Simulation summary

- Rh<sub>2</sub>CdGe (P4/mmm, #123): DFT-r2SCAN computed band gap 0.0 eV
- Sr<sub>3</sub>O(OH)<sub>4</sub> (R-3m, #166): DFT-HSE06 computed band gap 5.0 eV
- KRh<sub>2</sub>B<sub>2</sub>H (P4/mmm, #123): DFT-r2SCAN computed band gap 0.0 eV
- TlCuWS<sub>4</sub> (I-4, #82): r²SCAN+rVV10 computed band gap 1.5 eV
- Ba2CuO2I (C2/m): DFT-PBE computed band gap 1.9 eV
- RbLiO (Pnma): DD-r²SCANH with spin-orbit coupling computed band gap 5.6 eV
- CsAlSe<sub>2</sub> (C2/c, #15): DD-RSH-CAM with spin-orbit coupling computed band gap 4.9 eV
- Ca<sub>3</sub>Y<sub>2</sub>O<sub>6</sub> (C2/m, #12): DFT-r2SCAN computed band gap 4.5 eV
- GaRuCl<sub>5</sub> (C2/c, #15): DFT-HSE06 computed band gap 2.4 eV
- AlOBr (aluminum oxide bromide) (Pmmn, #59): DFT-HSE06 computed band gap 5.5 eV
- InGaS<sub>3</sub> (Cmc2<sub>1</sub>, #36): DFT-HSE06 computed band gap 3.0 eV [measured: InGaS3 (P61): band gap = 2.73 eV (imaging spectroscopic ellipsometry)]
- MgTeO<sub>4</sub> (Cmmm, #65): DFT-HSE06 computed band gap 2.8 eV
- YSnF<sub>7</sub> (Imm2, #44): DFT-r2SCAN computed band gap 5.6 eV
- KTeF<sub>5</sub> (potassium pentafluorotellurate(IV)) (P4/nmm, #129): DFT-HSE06 computed band gap 6.6 eV
- AcCuTe2 (P21/c): DFT-HSE06 computed band gap 1.5 eV
- CsTlO (C2/m): r²SCAN+rVV10 computed band gap 1.8 eV
- RbGeBr<sub>3</sub> (rubidium germanium tribromide) (Pna2<sub>1</sub>, #33): DD-r²SCANH with spin-orbit coupling computed band gap 3.3 eV [measured: RbGeBr3 (perovskite): band gap = 2.74 eV]
- MgZnO<sub>2</sub> (P4/mmm, #123): DD-r²SCANH with spin-orbit coupling computed band gap 4.9 eV [measured: MgZnO2 (alloy, P63mc): band gap = 4.5 eV (film)]
- hexagonal diyttrium dioxide sulfide (P-3m1, #164): DFT-HSE06 computed band gap 4.1 eV [measured: band gap = 4.6 eV]
- Th<sub>2</sub>N<sub>2</sub>S (P-3m1, #164): DFT-HSE06 computed band gap 2.4 eV
- KYS2 (R-3m): DFT-HSE06 computed band gap 3.3 eV [measured: KYS2 (R-3m): optical gap = 4.01 eV (at room temperature, from photoluminescence excitation spectra, on an Eu-doped single crystal)]
- Sr<sub>2</sub>HfGeO<sub>6</sub> (I4/m, #87): DFT-HSE06 computed band gap 6.4 eV
- LaCuSe<sub>2</sub> (P3m1, #156): DFT-HSE06 computed band gap 2.2 eV
- UPt2 (I4/mmm): DFT-r2SCAN computed band gap 0.0 eV [measured: UPt2 (phase not stated): band gap = 0 eV (a metal, no gap)]